First-principles data

DFT (PBEsol) gives Zn₂SbTi₃O₈ (space group R3̄m) (ε_biax = -1% in the (101̄0) plane) an average volume per atom of 11.2 Å^3/atom.
PET-OMat-S (machine-learned potential) predicts that Ag₁₀Mn (space group C2/m) has an average volume per atom of 17.6 Å^3/atom.
DFT-LDA gives Br (space group Cmce) an average volume per atom of 26.7 Å^3/atom. Measurements on it find a volume of 33.99 Å³/atom (250 K, diffraction).
MACE-MPA-0 (machine-learned potential) gives Zn4Cd6SeSTe8 (space group P1) (-1% biaxial strain in the (001) plane) an average volume per atom of 31.7 Å^3/atom.
TPSSh gives PbBaTe₂ (space group P4/mmm) an average volume per atom of 39.4 Å^3/atom.
r2SCAN meta-GGA gives Co₂Ti₄ScY (space group Pm) (at 2.5 GPa) an average volume per atom of 17.4 Å^3/atom.
r2SCAN meta-GGA predicts that V8O15 (space group P-1) has an average volume per atom of 9.9 Å^3/atom. Measurements on it find a volume of 9.90 Å³/atom (diffraction).
rVV10 predicts that C₄H₆Cl₁₀Ge₄ (space group P1̄) (+0.5% uniaxial deformation along [010]) has an average volume per atom of 19.0 Å^3/atom.